WC-type MoP, +3.38% shear strain between [1-100] and [11-20] by LAK => calculated band gap 0.0 eV; vs experiment: unstrained MoP (P-6m2): band gap = 0 eV (a metal, no gap)
HfO4Zr in Cmmm by MACE-MPA-0+D3(BJ) (machine-learned potential) => energy relative to the Pmmn structure 19.52 meV/atom
Ba2O6SeSr in R-3, on the lattice of Ba2SrTeO6 by DFT-PBEsol (remark: doubtful) => mean distance to the nearest neighbour 2.121 Å
Al3AsP2 in Imm2 by DFT-PBEsol (remark: doubtful) => electron effective mass 0.31 electron masses
BiFe2LiO4 in P4/nmm by PBE+U => largest spin moment on one atom 3.720 μB
ZrNbN2 in R-3m by DFT-r2SCAN => density of states within about 0.4 eV of the Fermi level 0.362 states/eV per atom
Hf3O8Zr in I-42m, -1% biaxial strain in the (001) plane by DFT-PBE => hole mass (harmonic mean over directions) 1.250 m_e, energy relative to the unstrained cell 4.215 meV/atom, mean in-plane stress, positive in tension -5.731 GPa
rutile O2Ti by GFN1-xTB (tight binding) => volume 9 Å³ per atom; vs experiment: volume = 10.41 Å³/atom (diffraction)
F2HIn in P4/mmm, +1.5% biaxial strain in the (001) plane by HSE06@PBE => calculated band gap 2.2 eV
Ag2AuCu2In7 in P2 by DFT-PBEsol => volume 20 Å³ per atom
Ca2O8TeW in I-4, -3% biaxial strain in the (100) plane by DFT-PBEsol => energy relative to the unstrained cell 4.645 meV/atom, mean in-plane stress, positive in tension -1.375 GPa
AuNi2TiZn2 in P4mm, -0.8% biaxial strain in the (100) plane by PET-OMAD-S (machine-learned potential) => volume 13 Å³ per atom